{"compound": "TiGeF6", "space_group": "P1", "system": "(102) surface", "method": "r2SCAN", "remark": "perhaps lowered by a distortion", "surface energy per unit area [J m-2]": 0.24}
{"compound": "Mg2 Ni1 Rh1 Sb2 (101) surface", "space_group": "P-4m2", "system": "non-spin-polarized", "method": "r2SCAN", "surface energy per unit area [J m-2]": 1.01}
{"compound": "Ge8 K1 Sb4 Te4 Zr8", "space_group": "Cmmm", "method": "r2SCAN+rVV10", "area-averaged γ of the equilibrium crystal shape (ECS) [J m-2]": 0.64, "Wulff area ratio A_{hkl}/A_total for the dominant form [%]": 61, "ECS flatness": 3.75, "Wulff shape elongation": 1.01, "sphericity (Wulff construction)": 0.71, "formation energy at a particle size of 5 nm [eV/atom]": -0.669}
{"compound": "Cu2 S4 Sn1 Zn1", "space_group": "I-4", "method": "HSE06", "formation energy per atom [eV/atom]": -0.59, "lab value": "formation enthalpy -468 kJ/mol (at 298 K, by reaction calorimetry from simple sulphides)"}